Computed values

Within AM05, tetragonal ordered NaTa0.5Nb0.5O3 (P4/m) (biaxial ε_∥ = +3%, (001) plane) is found to have a calculated band gap E_g of 1.7 eV.
zinc-blende GaP (F-43m) was studied in PBE0, where its calculated smallest direct gap equals 3.167 eV. In experiments on GaP (F-43m), the smallest direct gap is 2.78 eV (298 K, at zone centre).
An atomically thin sheet of HfS4V was studied in RPBE, where its DOS near E_F (about ±0.2 eV) equals 0.481 states/eV per atom, its spin polarisation of the electronic states near the Fermi level equals 95.65 % and its largest on-site spin moment equals 1.260 μB.
RhCu (Pmma) (+1.2% uniaxial strain along [010]) was studied in DFT (PBE), where its maximum first-shell Cu–neighbour separation r_max equals 2.718 Å.
Within AM05, cubic CoNi (Pm-3m) is found to have a DOS near E_F (about ±0.2 eV) of 1.855 states/eV per atom, a ⟨v_F⟩ of 2.112 10⁵ m/s, a spin polarisation of the electronic states near the Fermi level of -79.46 % and a largest on-site spin moment of 1.635 μB. Measurements on CoNi (Fm-3m) find an ordered moment of 1.8 μB (for Co, neutron diffraction).
Within MACE-MPA-0 (machine-learned potential), monoclinic Cr2N7Ta4V (C2/m) is found to have a volume of 10 Å3/atom.
Within MACE-MPA-0 (machine-learned potential), cubic N4V3Zr (Pm-3m) (at the lattice parameters of Hf3ZrN4) is found to have an incompressibility of 95 GPa.
trigonal ordered In0.75Ga0.125Al0.125N (P3m1) (biaxial ε_∥ = -1.5%, (0001) plane) was studied in DFT-LDA, where its out-of-plane strain normal to (0001) equals 1.060 %.
Within LDA+U, orthorhombic GeO2Zn (Cmmm) is found to have a calculated band gap E_g of 0.5 eV.
tetragonal Ca2O6TiV (P4/mmm) (under 6 GPa) was studied in DFT (PBEsol) (remark: doubtful), where its largest on-site spin moment equals 0.258 μB.
Within DFT-LDA, trigonal ordered Ta1.5Nb1.5CP2 (P-3m1) (at the lattice parameters of Ta3Nb3C2As4) is found to have a DOS near E_F (about ±0.4 eV) of 0.766 states/eV per atom.
Within revPBE, D03 Fe3Ga (FM spin arrangement) is found to have an E_f of -0.1 eV/atom.
monoclinic ordered Hg0.25Zn0.75S (Pm) (biaxial ε_∥ = +3%, (010) plane) was studied in r2SCAN meta-GGA, where its lattice parameter a equals 6.601 Å, its lattice constant b equals 3.781 Å, its lattice constant c equals 6.981 Å, its crystal density equals 5.003 g/cm3, its average nearest-neighbor distance ⟨d_NN⟩ equals 2.384 Å and its minimum first-shell distance around Zn equals 2.331 Å.
Within r2SCAN meta-GGA, delta′-NNb (P63/mmc) (under 10 GPa) is found to have a volume of 11 Å3/atom. In the lab, NNb (P63/mmc) at ambient pressure shows a volume of 10.55 Å³/atom (diffraction).
2H-CSi (P63mc) (biaxially strained by +1.5% in the (0001) plane, cell otherwise fixed) was studied in DFT (PBE), where its calculated band gap E_g equals 2.5 eV. In the lab, unstrained CSi (2H, P63mc) shows a band gap of 3.2 eV.
A sheet of GeBi2Te4 was studied in HSE06@PBE, where its ionization potential (IP) equals 5.4 eV.
PdSO (R3m) was studied in PBE+D3(BJ), where its volume equals 16 Å3/atom.
hexagonal As2Te3Y4 (P-6m2) was studied in r2SCANh (remark: doubtful: the step to a band edge, which was taken from another method's bands, may not hold here), where its calculated band gap E_g equals 0.0 eV.
Within r2SCAN meta-GGA, Sc3Al2N5 (C2/m) (+1.5% biaxial strain in the (100) plane) is found to have a lattice parameter a of 10.21 Å, a lattice constant b of 3.126 Å, a lattice constant c of 7.641 Å, a crystal density of 4.094 g/cm3, an average nearest-neighbor distance ⟨d_NN⟩ of 2.086 Å and a minimum first-shell distance around N of 2.045 Å.
trigonal ordered Ge0.75Sn0.25 (P3m1) was studied in DFT (PBEsol), where its crystal density equals 5.436 g/cm3, its average nearest-neighbor distance ⟨d_NN⟩ equals 2.524 Å, its lattice parameter a equals 4.168 Å, its lattice constant c equals 13.67 Å and its average nearest-neighbor distance at the 4-coordinate Sn site equals 2.603 Å.
Within DFT (PBEsol), ScInAl2O6 (R3) (-1% biaxial strain in the (0001) plane) is found to have a strain energy of 3.177 meV per atom and an average of the two in-plane principal stresses (tension taken as positive) of -4.852 GPa.
tetragonal CdO2Sn (P4mm) was studied in r2SCAN+D3(BJ), where its crystal density equals 6.541 g/cm3, its average nearest-neighbor distance ⟨d_NN⟩ equals 2.186 Å, its lattice parameter a equals 3.887 Å, its lattice constant c equals 4.421 Å and its average nearest-neighbor distance at the 4-coordinate Cd site equals 2.233 Å.
Within mBJ, HgS (P63mc) is found to have a calculated smallest direct gap of 0.661 eV. Experiment gives HgS (red HgS, P3121) a band gap of 2.1 eV.
orthorhombic MgO5Sn2 (Cmcm) was studied in MACE-MPA-0+D3(BJ) (machine-learned potential), where its volume equals 13 Å3/atom.
Within HSE06 hybrid DFT, tetragonal ordered PbZr0.5Ti0.5O3 (P4/mmm) is found to have a calculated smallest direct gap of 2.847 eV.
Within DFT (PBE), an atomically thin sheet of ordered In0.5Ga0.5S (at the lattice parameters of InGaSe2) is found to have an average nearest-neighbor distance ⟨d_NN⟩ of 2.510 Å, a thickness d from the bottommost to the topmost atom of 4.771 Å and an average nearest-neighbor distance at the 3-coordinate S site of 2.510 Å.
rhombohedral ordered CdS0.5Se0.5 (R3m) (biaxial ε_∥ = +0.5%, (0001) plane) was studied in PBE+D3, where its electron effective mass equals 0.08 m_0.
Within DFT (PBEsol), trigonal AlAsBSb (P3m1) is found to have an E_f of 0.4 eV/atom.
Within DFT (PBE), TiTaSi2 (Pmm2) (remark: doubtful: it includes the strain energy of another functional's geometry) is found to have an E_f of -0.4 eV/atom.
trigonal AgAl6CoCu2 (P3m1) (+0.8% strain applied along the [0001] axis) was studied in DFT (PBEsol) (remark: doubtful), where its strain energy equals 0.758 meV per atom.
Within DFT (PBE), monoclinic ordered ReS1.5Se0.5 (Pm) (remark: doubtful: it includes the strain energy of another functional's geometry) is found to have an E_f of -0.3 eV/atom.
Within rigid-ion Morse (force field), monoclinic ordered Ge0.25Si0.75O2 (C2) (biaxially strained by -2.25% in the (001) plane, cell otherwise fixed) is found to have a strain energy of 2.338 meV per atom and an average of the two in-plane principal stresses (tension taken as positive) of -1.224 GPa.